Computed values

Task: estimate the HSE12s result for neutral antisite Hf on the Al sublattice in HfFePtAl in F-43m (32-atom supercell).
Answer: near-Fermi-level density of states (DOS, window half-width ≈ 0.4 eV) 0.420 states/eV per atom, spin polarization ratio near the Fermi energy -44.16 %, net spin magnetic moment per cell 23.79 μB and highest spin moment of any atom 3.208 μB

Task: estimate the DFT (r2SCAN) result for Ba2Mg2BiSbH2 in P21/m.
Answer: Hill shear modulus 22.66 GPa, polycrystalline Young's modulus (Hill) 55.08 GPa, polycrystalline Poisson's ratio ν (Hill average) 0.215, longitudinal sound speed in the polycrystalline material 3.468 km/s, aggregate shear-wave velocity VS 2.089 km/s and elastic Debye temperature θD 231.5 K

Q: What does hybrid DFT (HSE06) give for NaBi2NbO6 in P2_1/c?
A: The mean atomic volume is 13.8 Å3/atom.

Q: What does SevenNet-l3i5 (machine-learned potential) give for Ga substituting for Ge in V5B2Ge in Fmmm (1 in 4)?
A: The substitutional energy is 0.70 eV.

Task: estimate the DFT (r2SCAN) result for a neutral vacancy on the N sublattice (next to 1 Ga, 1 Si and 2 Zn) in Zn3Ga2Si3N8 in Cmm2 (32-atom supercell) (remark: doubtful).
Answer: net spin magnetic moment per cell 0.333 μB and highest spin moment of any atom 0.039 μB

Q: What does DFT-PBEsol give for Ti3Nb2Ru5 in P-1?
A: The near-Fermi-level density of states (DOS, window half-width ≈ 0.4 eV) is 0.702 states/eV per atom.

Task: estimate the DFT-PBEsol result for a W dopant on a Mn site in Heusler Co2MnGa (1-in-8 replacement).
Answer: lattice constant a 5.664 Å, mean dopant–neighbour distance over the 8 closest atoms 2.448 Å and change in average atomic volume 1.643 %

Task: estimate the DFT-PBEsol result for WPd5Cu4 in P4/mmm (remark: without LO-TO splitting).
Answer: top zone-centre optical mode 244 cm-1

Q: What does HSEsol give for a nanosheet of TlNbOBr4 in C2 (1-layer)?
A: The valence band maximum below the vacuum level is 7.22 eV.

Q: What does DFT-PBEsol give for the (001) surface of Hf2CuSi4 in Cmcm (5.5 Å film)?
A: The ⟨dNN⟩ is 2.492 Å, the height difference between the highest and lowest nuclei in the film is 3.843 Å and the smallest interatomic separation is 2.313 Å.

Q: What does DFT-PBEsol give for a neutral vacancy on the Zr sublattice in HfZrMnFe in F-43m (pure-element reservoirs, 32-atom supercell)?
A: The defect formation energy is 4.63 eV.

Q: What does HSEsol give for a Ba2Zr3O8(110) slab in C2/m (5.7 Å thin film)?
A: The conduction band minimum below the vacuum level is 1.23 eV.

Q: What does DFT (r2SCAN) give for a Ge dopant on an Al site (site 2 of 2) in InGaAl2P4 in I-4 (1-in-10 replacement)?
A: The substitutional energy is 2.47 eV.

Q: What does PBEsol+DMFT give for an In dopant on a Ga site in Mn3GaN (manganese gallium nitride) in Pm-3m (1-in-7 replacement)?
A: The largest local d moment surviving at long times in the paramagnet is 1.422 μB and the maximum short-time (τ = 0) d-shell moment is 2.380 μB.

Task: estimate the DFT-PBEsol result for a neutral vacancy on the Hf sublattice (site 1 of 3) in Hf3ZrN4 in R3m (pure-element reservoirs, 32-atom supercell).
Answer: defect formation energy 3.62 eV

Q: What does DFT (r2SCAN) give for a Zn dopant on a Pd site (site 1 of 4) in YNb2Pd9 in I4/mmm (1-in-18 replacement)?
A: The lattice constant a is 3.980 Å, the unit-cell edge length c is 24.14 Å, the mean dopant–neighbour distance over the 12 closest atoms is 2.885 Å and the change in average atomic volume is -0.291 %.

Q: What does rev-vdW-DF2 give for ZrMoS2Te2 in Cm?
A: The near-Fermi-level density of states (DOS, window half-width ≈ 0.4 eV) is 0.638 states/eV per atom.

Task: estimate the MS1 result for the (110) surface of Mg2V2O7 in C2/m (10.1 Å film) (remark: doubtful: it includes the strain energy of another functional's geometry).
Answer: specific surface energy 0.54 J/m^2

Task: estimate the hybrid DFT (HSE06) result for a corundum-type vanadium(III) oxide(11-20) slab (7.2 Å thin film) (remark: doubtful: it includes the strain energy of another functional's geometry).
Answer: specific surface energy 1.57 J/m^2

Q: What does hybrid DFT (HSE06) give for the (100) facet of CoSi (cobalt monosilicide) in Pnma (5.3 Å thin film)?
A: The total magnetic moment per atom is 0.64 μ_B/atom.

Q: What does hybrid DFT (HSE06) give for Cl substituting for C (site 2 of 5) in SiC in P3m1 (1 in 20) (remark: doubtful)?
A: The net spin magnetic moment per cell is 0.000 μB and the highest spin moment of any atom is 0.000 μB.

Q: What does rVV10 give for a nanosheet of ZrNb2Te6 in C2/m (1-layer)?
A: The work function φ is 4.82 eV.

Q: What does hybrid DFT (HSE06) give for the (11-20) surface of AuCuSn2 in R-3 (7.3 Å film)?
A: The work function φ is 4.35 eV.

Q: What does DFT (r2SCAN) give for W3MoC4 in P-6m2?
A: The formation enthalpy is -0.23 eV/atom.

Q: What does hybrid DFT (HSE06) give for the neutral Cl self-interstitial in CsCaMnCl6 in C2 (pure-element reservoirs, 27-atom supercell) (remark: doubtful: it includes the strain energy of another functional's geometry)?
A: The defect formation energy is 0.44 eV.

Task: estimate the DFT (LDA) result for C54-titanium disilicide (remark: doubtful: it includes the strain energy of another functional's geometry).
Answer: formation enthalpy -0.66 eV/atom
Experiment gives it a formation enthalpy of -170.9 kJ/mol (powder, high-temperature calorimetry).

Task: estimate the PET-MAD-S 1.6 (machine-learned potential) result for the (001) surface of CaSn2Bi2 in Cmcm (6.9 Å film).
Answer: specific surface energy 0.51 J/m^2

Task: estimate the DFT (r2SCAN) result for neutral antisite Pb on the Sn sublattice in PbSn2Te3 in Immm (pure-element reservoirs, 30-atom supercell) (remark: doubtful: the cells may differ in a second way, such as a distortion that only some of them made, so their differences needn't come from the stated change).
Answer: defect formation energy -0.60 eV

Task: estimate the DFT (r2SCAN) result for a Ti2FeAl3(10-10) slab in P6_3/mmc (4.4 Å thin film).
Answer: total magnetic moment per atom 0.68 μ_B/atom

Task: estimate the r2SCAN+rVV10 result for a SrNiF4(010) slab in Cmc2_1 (14.3 Å thin film) (remark: not the ground state).
Answer: total magnetic moment per atom 0.33 μ_B/atom

Q: What does DFT (LDA) give for P substituting for Te (next to 2 Cu and 2 Zr) in Cu2ZrTe3 in C2/m (1 in 12) (remark: doubtful: it includes the strain energy of another functional's geometry)?
A: The substitutional energy is 0.51 eV.

Task: estimate the DFT (r2SCAN) result for a BaAg2InSn(100) slab in Imm2 (9.4 Å thin film).
Answer: ⟨dNN⟩ 2.894 Å, height difference between the highest and lowest nuclei in the film 6.973 Å and smallest interatomic separation 2.661 Å